Calculated properties

Compound & Symmetry & Case & Method & Result & lab value \\
\hline
Ca2SnO4 & Pbam & +3% biaxial strain in the (100) plane & rigid-ion Morse (force field) & cell volume per atom 13.7 A^3/atom & unstrained Ca2SnO4 (Pbam): volume 13.02 Å³/atom (diffraction) \\
Sr$_{2}$OSe & P4/nmm & - & BEEF-vdW & theoretical minimum direct band gap 2.606 eV & - \\
TaPd$_{8}$ & I4/mmm & - & GFN1-xTB (tight binding) & cell volume per atom 15.1 A^3/atom & - \\
C$_{12}$H$_{14}$N$_{4}$O$_{6}$Hg & P$\bar{1}$ & - & rVV10 & average electron effective mass 1.74 m₀ & - \\
C$_{10}$H$_{2}$F$_{4}$O$_{2}$S & P$\bar{1}$ & at 4 GPa & r²SCAN+D3(BJ) & unit-cell parameter a 5.318 Å; crystal density 2.335 g/cm^3; mean distance to the closest neighbouring atom 1.305 Å; shortest bond length from S to its first coordination sphere 1.708 Å; longest center-to-vertex distance in the S coordination polyhedron 1.710 Å; ΔV/V$_{0}$ -15.24 % & C10H2F4O2S (P-1): a = 5.802 Å (single crystal, 120 K, single-crystal X-ray diffraction, on the paper's own axes) \\
Rh & - & (110) biaxial strain, ε$_{∥}$ = +2%, ε$_{⊥}$ = 0 & r2SCAN & average DOS within approximately ±0.2 eV of the Fermi level 1.360 states/eV per atom; average band velocity magnitude at E$_{F}$ 5.917 10⁵ m/s; strain energy per atom 22.31 meV per atom; average in-plane stress (σ$_{xx}$ + σ$_{yy}$)/2 (tensile > 0) 12.17 GPa & - \\
ordered Ga$_{0.875}$Al$_{0.125}$Te$_{0.25}$Se$_{0.75}$ & P3m1 & - & r2SCAN & theoretical electronic band gap 1.21 eV & - \\
CdAlInS$_{2}$Te$_{2}$ & C2 & - & PET-OMat-S (machine-learned potential) & lowest zone-center optical phonon frequency (negative if imaginary) 47.56 cm^-1 & - \\